tetragonal NaCdAs [P4/nmm, No. 129]
functional: AFQMC on the volume (with the RPA's size correction)
B_0 (AFQMC): 38.3 GPa
V_0 (AFQMC): 23.46 Å^3/atom
AFQMC volume correction: -0.6 %
measured: NaCdAs (Pnma): volume 22.71 Å³/atom (diffraction)

rhombohedral K2Na2ZnP2 [R-3m, No. 166]
functional: AFQMC on the volume (with the RPA's size correction)
B_0 (AFQMC): 19.9 GPa
V_0 (AFQMC): 29.44 Å^3/atom
AFQMC volume correction: -0.2 %

triclinic BaBS3 [P1, No. 1]
functional: AFQMC on the volume (with the RPA's size correction)
B_0 (AFQMC): 28.7 GPa
V_0 (AFQMC): 24.88 Å^3/atom
AFQMC volume correction: -0.6 %

cubic Sr2OsH6 [Fm-3m, No. 225]
functional: AFQMC on the volume (with the RPA's size correction and r²SCAN's curve)
B_0 (AFQMC): 56.1 GPa
V_0 (AFQMC): 11.98 Å^3/atom

rhombohedral Ga3VO7 [R3m, No. 160]
functional: AFQMC on the volume (with the RPA's size correction)
B_0 (AFQMC): 149.6 GPa
V_0 (AFQMC): 11.99 Å^3/atom
AFQMC volume correction: 1.0 %

rhombohedral RbInBr2 [R-3m, No. 166]
functional: AFQMC on the volume (with the RPA's size correction)
B_0 (AFQMC): 20.9 GPa
V_0 (AFQMC): 37.89 Å^3/atom
AFQMC volume correction: 0.1 %

SrCaSi [Pnma]
functional: AFQMC on the volume (with the RPA's size correction)
B_0 (AFQMC): 33.7 GPa
V_0 (AFQMC): 30.24 Å^3/atom
AFQMC volume correction: -0.2 %
measured: volume 30.63 Å³/atom (diffraction)

tetragonal Na2AlBO4 [I-4, No. 82]
functional: AFQMC on the volume (with the RPA's size correction and r²SCAN's curve)
B_0 (AFQMC): 113 GPa
V_0 (AFQMC): 10.31 Å^3/atom

antiperovskite Mg3AsN [Pm-3m]
functional: AFQMC on the volume (with the RPA's size correction)
B_0 (AFQMC): 95.1 GPa
V_0 (AFQMC): 14.94 Å^3/atom
AFQMC volume correction: 0.5 %

MgZn3Se4 [I-42m]
functional: AFQMC on the volume (with the RPA's size correction)
B_0 (AFQMC): 61.4 GPa
V_0 (AFQMC): 23.50 Å^3/atom
AFQMC volume correction: -0.4 %

CuGa3P2Se2 [P-4m2]
functional: AFQMC on the volume (with the RPA's size correction)
B_0 (AFQMC): 79.8 GPa
V_0 (AFQMC): 20.78 Å^3/atom
AFQMC volume correction: -1.1 %

tetragonal MgGaAlTe4 [I-4, No. 82]
functional: AFQMC on the volume (with the RPA's size correction)
B_0 (AFQMC): 32.8 GPa
V_0 (AFQMC): 31.99 Å^3/atom
AFQMC volume correction: -2.4 %